Simulation summary

Pb3Y4Si5 (space group C2, No. 5) was studied in rev-vdW-DF2, where its density of states within about 0.4 eV of the Fermi energy equals 0.450 states/eV per atom.
AlGa2N2P (space group Imm2, No. 44) (+1% biaxial strain in the (010) plane) was studied in GAM, where its absorption edge at α = 10 μm⁻¹ equals 2.966 eV, its 589 nm reflectivity equals 24.27 %, its refractive index n (λ = 589 nm) equals 2.933, its extinction coefficient κ (λ = 589 nm) equals 0.149, its refractive index n (λ = 193 nm) equals 2.551 and its extinction coefficient κ (λ = 193 nm) equals 1.957.
Experimentally, unstrained InSb (F-43m) has a volume of 33.85 Å³/atom (diffraction). zinc-blende indium antimonide (space group F-43m, No. 216) (+1.6% biaxial strain in the (110) plane) was studied in DFT-LDA, where its volume equals 34 Å^3/atom.
Within PET-OMat-S (machine-learned potential), ordered In0.75Ga0.125Al0.125N (space group P3m1, No. 156) (-1.2% biaxial strain in the (0001) plane) is found to have a strain energy of 3.660 meV atom⁻¹ and an avg. in-plane stress (+ = tension) of -3.368 GPa.
Within SCAN, ordered YTe0.5S0.5 (space group R3m, No. 160) (remark: doubtful: it includes the strain energy of another functional's geometry) is found to have an E − E(P63/mmc) of 12.51 meV atom⁻¹.
Within r2SCAN+D3(BJ), C2H18CdN2O12S2 (space group P-1, No. 2) (+0.8% biaxial strain in the (001) plane) is found to have an effective mass of electrons of 0.82 mₑ.
Hf2ZrTiN4 (space group Pmmm) was studied in r2SCAN+SOC, where its theoretical electronic band gap equals 0.0 eV.
InPtLaO6 (space group P312, No. 149) was studied in DFT (PBEsol), where its density of states within about 0.2 eV of the Fermi energy equals 0.797 states/eV per atom.
ordered In0.5Al0.25Ga0.25Se (space group P1, No. 1) (-0.8% biaxial strain in the (010) plane) was studied in DFT (PBEsol), where its volume equals 26 Å^3/atom.
ordered In0.8Al0.2P0.8Sb0.2 (space group Imm2, No. 44) was studied in DFT (PBEsol), where its theoretical electronic band gap equals 0.3 eV.
Experimentally, unstrained KMnCl3 (α, Pnma) has an ordered moment of 4.6 μB (for Mn). Within DFT (r2SCAN), potassium manganese chloride (space group Pm-3m, No. 221) (-2% biaxial strain in the (111) plane) is found to have a highest spin magnetic moment among all atomic sites of 4.461 Bohr magnetons, a strain energy of 4.138 meV atom⁻¹ and an avg. in-plane stress (+ = tension) of -1.363 GPa.
UNiSn5 (space group P4/mmm) was studied in DFT-LDA, where its ΔE_f equals -0.1 eV atom⁻¹.
Within rMS-RPBEl, Ge10SiC (space group Cm, No. 8) (at 4 GPa) is found to have a density of states within about 0.4 eV of the Fermi energy of 0.084 states/eV per atom.
Cu6Ti2HfMg3 (space group Cmmm, No. 65) was studied in MACE-MPA-0 (machine-learned potential), where its frequency of the lowest Γ-point optical mode (negative values denote imaginary frequencies) equals 59.68 1/cm.
Within DFT (PBEsol), MnPt5Co6 (space group Cmmm) is found to have a theoretical electronic band gap of 0.0 eV.
Within hybrid DFT (HSE06), TaCoIrAl5 (space group P2) (P2 order) is found to have a density of states within about 0.4 eV of the Fermi energy of 0.354 states/eV per atom.